DFT results

Compound  Space group  Case  lab value  Method  Remark  Result
Ca2AuIn intermetallic  Cmcm  -  -  DFT (r2SCAN)  -  q_Bader(Au) -1.17 e
CeCoGa5 intermetallic  P4/mmm  -  -  DFT (r2SCAN)  -  crystallographic density Dx 7.38 g cm⁻³; E_hull (compound itself excluded from the hull) 1 meV atom⁻¹; E_coh 3.70 eV/atom; density of states at the Fermi level 0.54 per eV per atom
orthorhombic Ca2Ge  -  -  -  hybrid DFT (HSE06)  -  formation energy from the elements -0.6 eV/atom
potassium nickel oxide K5Ni2O6  C2/m  -  -  DFT (r2SCAN)  -  formation energy from the elements -1.3 eV/atom
Ta2BeB6  P6/mmm  -  -  DFT-PBE  -  net magnetic moment μ 0.0 Bohr magnetons per atom
CePd4In3 intermetallic  P4/mmm  -  -  DFT-PBE  -  theoretical bandgap energy 0.0 eV
CF3NO3P2  P1  -  -  r²SCAN+D4  -  volume per atom 15 Å^3/atom
LiFe4HfN5  Cm  -  -  DFT (r2SCAN)  -  volume per atom 11 Å^3/atom
cerium cobalt nickel silicide CeCo2Ni2Si  Amm2  -  -  DFT (r2SCAN)  -  site magnetic moment (max.) 1.43 Bohr magnetons; magnetization 0.30 T; absolute DOS spin polarization at EF 50 %
F2KMoO  P4/mmm  -  -  DFT (r2SCAN)  -  crystallographic density Dx 4.40 g cm⁻³; E_hull (compound itself excluded from the hull) 235 meV atom⁻¹; E_coh 4.54 eV/atom
CsMnFeN2  I-4m2  -  -  DFT (r2SCAN)  -  site magnetic moment (max.) 3.08 Bohr magnetons; magnetization 0.00 T
ZrB  Pmmm  -  ZrB (cubic, Fm-3m): band gap 0 eV (a metal, no gap)  DFT-PBE  -  theoretical bandgap energy 0.0 eV
rhombohedral BaO3Ti  -  -  BaO3Ti (tetragonal perovskite, P4mm): electronic permittivity 5.3 (single crystal, ellipsometry)  DFT (r2SCAN)  -  ε∞ (r2SCAN) 5.24
YMnAsO  P4/nmm  -  -  DFT (r2SCAN)  -  frozen-geometry energy gain of ferromagnetic over antiparallel order -513.1 meV per magnetic atom; change in ferromagnetic stabilization energy per 1% increase in volume 3.50 meV per magnetic atom; ratio of magnetic moment magnitudes, parallel to antiparallel spin order 1.00
Al2MnO4 spinel  Fd-3m  -  bulk modulus 200 GPa (single crystal, Brillouin scattering)  DFT (r2SCAN)  -  bulk modulus 200 GPa
cobalt iodide CoI6  I41/a  -  -  r²SCAN+U  -  formation energy from the elements -0.1 eV/atom
KCuTe  P63/mmc  gap: HSE06, wavelength: 589, thickness: 500  -  r²SCAN with spin-orbit coupling, by independent particles and with the shift to HSE06's gap  rough  absorption coefficient at 589 nm with SOC 6.10 per μm
BaCoSiO4  Cc  -  -  r²SCAN+U  -  formation energy from the elements -2.7 eV/atom
CsAlO2  Cmce  temperature: 1600  -  PET-MAD, by classical dynamics at 300 K  -  linear thermal expansion coefficient at 300 K from molecular dynamics with a universal interatomic potential 18.5 ppm/K
zirconium osmium phosphide ZrOsP  P-62m  -  -  DFT (r2SCAN)  -  crystallographic density Dx 11.27 g cm⁻³; E_hull (compound itself excluded from the hull) 26 meV atom⁻¹; E_coh 6.74 eV/atom; density of states at the Fermi level 0.67 per eV per atom
strontium beryllium silicide SrBeSi  P63/mmc  -  -  DFT (r2SCAN)  -  formation energy from the elements -0.3 eV/atom
ordered Cs0.5Na0.5Sn  I41/acd  -  -  a learned potential, on a structure that the potential relaxed and DFT didn't  -  equilibrium volume V0 from ML force field relaxation only (no DFT relaxation) 38.15 Å^3/atom; ΔEf with both energy and relaxation from an ML potential instead of DFT -0.205 eV/atom; MLP-predicted formation energy with respect to competing phases for a structure relaxed by the MLP only, without DFT 119 meV atom⁻¹
cesium rubidium thorium bromide CsRbThBr6  I-4  -  -  r²SCAN+rVV10  -  theoretical bandgap energy 4.5 eV
Ag2LiS3Sb  Cc  gap: HSE06, wavelength: 589, thickness: 500  -  r²SCAN+rVV10 with independent particles and HSE06's gap, at 589 nm  -  sub-direct-gap refractive index n(589 nm) 2.93; refractive-index anisotropy Δn at 589 nm (when below the direct energy gap) 0.227
CaMgPb intermetallic  F-43m  -  -  DFT (r2SCAN)  -  crystallographic density Dx 4.85 g cm⁻³; E_hull (compound itself excluded from the hull) 80 meV atom⁻¹; E_coh 2.70 eV/atom
Na8Li2O5  R-3m  -  -  hybrid DFT (HSE06)  -  theoretical bandgap energy 3.8 eV
BiCr2Te4  P2/m  -  -  DFT (r2SCAN)  -  volume per atom 30 Å^3/atom
zirconium nickel boride ZrNi4B2  P42/mnm  -  -  DFT (r2SCAN)  -  crystallographic density Dx 7.97 g cm⁻³; E_hull (compound itself excluded from the hull) 51 meV atom⁻¹; E_coh 5.72 eV/atom; density of states at the Fermi level 0.61 per eV per atom
barium iron aluminum oxide BaFeAlO4  P63  -  -  r²SCAN+U  -  crystallographic density Dx 4.29 g cm⁻³; E_hull (compound itself excluded from the hull) 38 meV atom⁻¹
IrTeBr  P3m1  -  -  DFT (r2SCAN)  -  theoretical Eg^dir 1.75 eV
B3LiO5  P21  -  B3LiO5 (Pna21): volume 9.02 Å³/atom (148 K, diffraction)  DFT-PBE  -  volume per atom 7 Å^3/atom
Lu3Ir8B6  Fmmm  -  -  DFT (r2SCAN)  -  volume per atom 13 Å^3/atom